Simulation summary

Tl2MgBr4 (space group I4/mmm) by r2SCAN => mean atomic volume 32.7 A^3/atom
Rb2Yb5Si12 (space group P-4m2), no spin by r2SCAN+rVV10 => mean atomic volume 23.2 A^3/atom
cubic K2SiF6 (space group Fm-3m) by r2SCAN => mean atomic volume 14.4 A^3/atom [measured: volume 14.47 Å³/atom (diffraction)]
w-indium nitride by r2SCAN+rVV10 => mean atomic volume 15.5 A^3/atom [measured: volume 15.39 Å³/atom (diffraction)]
vacancy-ordered double perovskite rubidium hexachlorotellurate (space group Fm-3m) by r2SCAN => mean atomic volume 30.4 A^3/atom [measured: volume 29.66 Å³/atom (diffraction)]
Ag2BeCl4 (space group Fd-3m) by r2SCAN => mean atomic volume 20.8 A^3/atom
SrHgP2S6 (space group P312) by r2SCAN+rVV10 => mean atomic volume 24.9 A^3/atom
Fe5Sb4 (space group Imm2) by r2SCAN => mean atomic volume 17.4 A^3/atom